{"formula": "orthorhombic Pt2GeSi", "sg": "Pmn2_1", "case": "+1.2% shear, axes [001] and [100]", "xc": "optB88-vdW", "calculated band gap [eV]": 0.00}
{"formula": "Ruddlesden–Popper Sr3Ru2O7", "sg": "I4/mmm", "case": "uniaxial strain ∥ [100]: +1%", "xc": "DFT-PBE", "mean atomic volume [Å^3/atom]": 13.5, "lab value": "unstrained Sr3Ru2O7 (I4/mmm): volume 12.96 Å³/atom (diffraction)"}
{"formula": "MgZnO2", "sg": "P3m1", "xc": "DFT-PBE", "total (electronic + ionic) dielectric constant": 7.9}
{"formula": "hexagonal KYAg10", "sg": "P6/mmm", "case": "uniaxial strain ∥ [1-100]: +1.6%", "xc": "DFT-PBEsol", "DOS near EF (about ±0.4 eV) [states/eV per atom]": 0.417, "strain energy [meV atom⁻¹]": 0.991, "stress along the uniaxial loading direction (positive for tension) [GPa]": 1.023}
{"formula": "VZn3", "sg": "Pm-3m", "case": "-1.5% biaxial strain in the (001) plane", "xc": "WC", "DOS near EF (about ±0.2 eV) [states/eV per atom]": 0.448, "mean carrier speed at the Fermi energy [10⁵ m/s]": 3.827, "strain energy [meV atom⁻¹]": 4.460, "average in-plane stress (σxx + σyy)/2 (tensile > 0) [GPa]": -3.814}
{"formula": "33R-SiC", "xc": "PET-OMAD-S+D3(BJ) (machine-learned potential)", "mean atomic volume [Å^3/atom]": 10.2, "lab value": "SiC (P3m1): volume 10.35 Å³/atom (diffraction)"}
{"formula": "hexagonal BeAg2SiC2", "sg": "P-6m2", "xc": "rev-vdW-DF2", "mean atomic volume [Å^3/atom]": 12.8}
{"formula": "rhombohedral Zn5Sn", "sg": "R32", "case": "external pressure of 15 GPa", "xc": "DFT (LDA)", "mean atomic volume [Å^3/atom]": 14.0}
{"formula": "Ge3Sn", "sg": "P3m1", "xc": "TPSS", "remark": "doubtful: it includes the strain energy of another functional's geometry", "E_f [eV/atom]": 0.08}
{"formula": "InGa3N4", "sg": "Pm-3m", "xc": "DFT-PBE", "mean atomic volume [Å^3/atom]": 10.7}
{"formula": "orthorhombic MgSiSb2", "sg": "Pna2_1", "xc": "HSE06@PBE", "calculated lowest direct bandgap [eV]": 1.466}
{"formula": "hexagonal Ti5Ga4", "sg": "P6_3/mcm", "case": "-0.8% (0001) biaxial strain", "xc": "PET-MAD-S 1.6 (machine-learned potential)", "strain energy [meV atom⁻¹]": 1.678, "average in-plane stress (σxx + σyy)/2 (tensile > 0) [GPa]": -2.231}
{"formula": "CdZnH2F2", "sg": "Cmmm", "xc": "PBE+D2", "calculated band gap [eV]": 0.91}
{"formula": "BaAl2HfO6", "sg": "P4/mmm", "xc": "LAK", "mean atomic volume [Å^3/atom]": 10.6}
{"formula": "WSe2", "case": "nanosheet, under an in-plane biaxial strain of +4%", "xc": "Stillinger-Weber (force field)", "lowest zone-center optical phonon frequency (negative if imaginary) [cm^-1]": 174.5}
{"formula": "CaPb3I8", "case": "sheet, +3% biaxial strain in its plane", "xc": "HSE06@PBE", "ionisation energy [eV]": 7.06}
{"formula": "Li2AgF3", "sg": "P63/mcm", "xc": "DFT-PBE", "calculated density [g/cc]": 4.401, "⟨dNN⟩ [angstrom]": 2.126, "lattice parameter a [angstrom]": 5.377, "lattice constant c [angstrom]": 5.387, "minimum distance from Ag to any other atom [angstrom]": 2.267}
{"formula": "tetragonal Co2NiIn", "sg": "I4/mmm", "xc": "TPSS", "DOS near EF (about ±0.2 eV) [states/eV per atom]": 1.123, "mean carrier speed at the Fermi energy [10⁵ m/s]": 2.558, "spin polarisation near the Fermi level [%]": -70.58, "maximum local spin moment [Bohr magnetons]": 1.410}
{"formula": "monoclinic YGaAl4N6", "sg": "Cm", "case": "+1.5% (100) biaxial strain", "xc": "GLLB-SC", "hole effective mass (harmonic mean over directions) [m_0]": 1.239}
{"formula": "MnFe2Pt2Ni7", "sg": "Pmmm", "case": "+1% uniaxial strain along [001]", "xc": "DFT-PBE", "net magnetic moment μ [Bohr magnetons per atom]": 1.20}
{"formula": "trigonal ZrSiC2", "sg": "P3m1", "xc": "DFT-r2SCAN", "lowest zone-center optical phonon frequency (negative if imaginary) [cm^-1]": 32.35}
{"formula": "hexagonal Ga3V3N8", "sg": "P-6", "xc": "DFT-PBE", "remark": "doubtful: the gap is so narrow that the bands may be crossed or inverted", "calculated band gap [eV]": 0.10}
{"formula": "hexagonal Cu3Sn", "sg": "P6_3/mmc", "case": "uniaxial strain ∥ [1-100]: -1.5%", "xc": "MACE-MPA-0 (machine-learned potential)", "remark": "without LO-TO splitting", "maximum zone-center phonon frequency (no LO-TO splitting) [cm^-1]": 193}
{"formula": "kagome LuMn6Sn6", "sg": "P6/mmm", "xc": "DFT (LDA)", "remark": "doubtful: it includes the strain energy of another functional's geometry", "E_f [eV/atom]": -0.06}